With PET-OMat-S (machine-learned potential), we obtain for PtPdSn8 (space group C222, No. 21) a volume of 25 A^3/atom. With PET-OMAD-S (machine-learned potential), we obtain for ordered Si0.5Ge0.5O2 (space group Cmmm, No. 65) (+3% [001] uniaxial strain) a volume of 9 A^3/atom. With DFT-PBEsol, we obtain for MnFePtNi9 (space group Amm2, No. 38) (+4.5% [100] uniaxial strain) a volume of 11 A^3/atom. Calculations on bcc sodium with optB88-vdW yield a volume of 36 A^3/atom. Experiment gives Na (Im-3m) a volume of 39.49 Å³/atom (293 K, diffraction). With DFT-PBE, we obtain for γ-tellurium dioxide (ε_biax = -0.75% in the (001) plane) a volume of 17 A^3/atom. Experiment gives unstrained TeO2 (P212121) a volume of 15.23 Å³/atom (diffraction). Calculations on FeNiB2 (space group P21/c, No. 14) with MACE-MPA-0 (machine-learned potential) yield a volume of 8 A^3/atom. Calculations on CaZn2PAs (space group P2/m, No. 10) with DFT-PBE yield a volume of 22 A^3/atom. With DFT-PBEsol, we obtain for zinc-blende silver(I) iodide (starting from the I-4m2 structure) a volume of 34 A^3/atom. In the lab, AgI (F-43m) shows a volume of 34.31 Å³/atom (diffraction).